{"compound": "PdPtTeSe3", "space_group": "Pc, no. 7", "method": "DFT-PBEsol", "a [Å]": 7.431, "unit-cell parameter b [Å]": 5.905, "unit-cell edge length c [Å]": 6.031}
{"compound": "ZnN6", "space_group": "C2, no. 5", "method": "DFT-HSE06", "a [Å]": 11.17, "unit-cell parameter b [Å]": 5.781, "unit-cell edge length c [Å]": 7.280, "lattice parameter β (conventional cell) [degrees]": 116.2}
{"compound": "ordered AlP0.2Sb0.8", "space_group": "Cm, no. 8", "system": "substitutional sulfur impurity at the phosphorus site (SP), site fraction 1/5", "method": "DFT-r2SCAN", "a [Å]": 7.370, "unit-cell parameter b [Å]": 21.32, "unit-cell edge length c [Å]": 4.310, "mean dopant-site bond length (CN = 4) [Å]": 2.509, "volume change per atom [%]": 0.159}
{"compound": "La2C2O", "space_group": "C2/c, no. 15", "method": "DFT-PBEsol", "a [Å]": 13.64, "unit-cell parameter b [Å]": 4.290, "unit-cell edge length c [Å]": 6.675, "ρ [g/cm³]": 5.713, "mean nearest-neighbour (NN) spacing [Å]": 2.007, "lattice parameter β (conventional cell) [degrees]": 108.9}
{"compound": "AuAgK2Te2", "space_group": "P-6m2, no. 187", "method": "DFT-r2SCAN", "a [Å]": 4.748, "unit-cell edge length c [Å]": 9.709, "ρ [g/cm³]": 5.591, "mean nearest-neighbour (NN) spacing [Å]": 3.048, "separation of the closest pair of atoms [Å]": 2.741}
{"compound": "SnHgAg2Se4", "space_group": "Pmn21, no. 31", "expt.": "a = 8.461, b = 7.34, c = 6.99 Å (diffraction, on the paper's own axes)", "method": "DFT-r2SCAN", "a [Å]": 8.459, "unit-cell parameter b [Å]": 7.506, "unit-cell edge length c [Å]": 7.106}
{"compound": "PdNb11Se16", "space_group": "Pm, no. 6", "method": "DFT-r2SCAN", "a [Å]": 10.07, "unit-cell parameter b [Å]": 7.014, "unit-cell edge length c [Å]": 10.14}
{"compound": "Al5RuTi", "space_group": "P4/mmm, no. 123", "method": "DFT-r2SCAN", "a [Å]": 4.113, "unit-cell edge length c [Å]": 6.625}
{"compound": "Nb3Ti3GeSi2", "system": "(10-10) film, roughly 12 angstroms thick, using the ordered phase's crystallographic axes", "method": "DFT-PBEsol", "a [Å]": 3.519, "unit-cell parameter b [Å]": 6.814, "mean nearest-neighbour (NN) spacing [Å]": 2.576, "thickness d from the bottommost to the topmost atom [Å]": 10.27}
{"compound": "Tl2Cd3Sb3", "space_group": "P-1, no. 2", "system": "substitutional aluminum impurity at the cadmium site (AlCd) (3-fold site), site fraction 1/12", "method": "DFT-r2SCAN", "a [Å]": 4.981, "unit-cell parameter b [Å]": 9.045, "unit-cell edge length c [Å]": 11.89, "mean dopant-site bond length (CN = 3) [Å]": 2.772, "volume change per atom [%]": -0.592}
{"compound": "Li2CuAsS4", "space_group": "I-42m", "system": "Ni substituting for Li, 1 in 8", "method": "DFT-r2SCAN", "a [Å]": 5.261, "unit-cell edge length c [Å]": 10.99, "mean dopant-site bond length (CN = 4) [Å]": 2.229, "volume change per atom [%]": -1.066}
{"compound": "SnMnNa2Se4", "space_group": "I-4, no. 82", "method": "DFT-r2SCAN", "a [Å]": 6.768, "unit-cell edge length c [Å]": 10.19}